DFT results

| crystal | space group | system | functional | remark | calculated E_gap [eV] | measured |
|---|---|---|---|---|---|---|
| Be3CdSe2Te2 | Fmm2 | - | DFT (PBEsol) | - | 1.49 | - |
| KLaIn2I6 | R3 | - | HSE06 hybrid DFT | - | 3.18 | - |
| silver gallium sulfide AgGaS2 | P3m1, trigonal | - | WC | - | 0.78 | AgGaS2 (phase not stated): band gap = 2.7 eV (direct) |
| Mg5ZnS2Te4 | P3m1, trigonal | - | GLLB-SC | - | 3.20 | - |
| ordered In0.5Al0.5As0.5Sb0.5 | Pmmn, orthorhombic | - | HSEsol | - | 0.00 | - |
| Ru2GaAl | Fm-3m | - | r2SCAN meta-GGA | - | 0.00 | - |
| beta-WP2 | - | +1% (100) biaxial strain | WC | - | 0.00 | unstrained WP2 (Cmc21): band gap = 0 eV (a metal, no gap) |
| cobalt chromium selenide Co2CrSe4 | P-42m, tetragonal | - | HSE06 hybrid DFT | doubtful | 0.53 | - |
| ordered AlSe0.5S0.5 | P2/m, monoclinic | - | B3PW91 | - | 2.74 | - |
| Ca2AuCu3 | Cm | - | HSEsol+SOC | - | 0.00 | - |
| Ga7NAs6 | R3 | - | GW (G0W0@r2SCAN) | - | 1.23 | - |
| SiSe2 | P3221, trigonal | - | N12-SX | - | 2.64 | SiSe2 (phase not stated): band gap = 2.4 eV |
| ordered Ba0.5Sr0.5Au2AgZn2 | C2/m, monoclinic | 3 GPa | vdW-DF-cx | - | 0.00 | - |
| CuYTe2 | I-42d | - | HISS | - | 2.35 | CuYTe2 (low-temperature trigonal, P-3m1): band gap = 0.6 eV (ceramic) |
| LaAlSeS | Pm, monoclinic | -0.8% (001) biaxial strain | DFT (PBEsol) | doubtful: the gap is so narrow that the bands may be crossed or inverted | 0.11 | - |
| ordered HgSe0.125Te0.875 | P-42m, tetragonal | - | HISS | - | 0.23 | - |
| c-BAs | - | - | HSE06 hybrid DFT | - | 1.87 | band gap = 1.82 eV (cubic (zinc blende), single crystal, 300 K, UV-visible absorption) |
| titanium nitride TiN | - | +1.5% (001) biaxial strain, out-of-plane dimension fixed | r2SCAN+D3(BJ) | - | 0.00 | unstrained TiN (rock-salt (B1), Fm-3m): band gap = 0 eV (a metal, no gap) |
| TaZrCN | P63mc | on the lattice of TaNbCN | HSE06 hybrid DFT | - | 0.00 | - |
| Ag2TlBiI4Br2 | P1 | on the lattice of Na2TlBiI4Br2 | DD-PBE0 | - | 3.31 | - |
| lanthanum palladium zinc silicide LaPdZn2Si | Imm2, orthorhombic | - | HSEsol | - | 0.00 | - |
| Ba2MgCu intermetallic | R3m, rhombohedral | same cell size and shape as Ba2MgPd | r2SCAN meta-GGA | - | 0.00 | - |
| iron aluminum germanide Fe3Al2Ge | P-3m1, trigonal | same cell size and shape as Fe3Al2Si | PBEsol+DMFT | - | 0.00 | - |
| Cs3Br2I | P-3m1, trigonal | - | HSE06 hybrid DFT | - | 4.86 | - |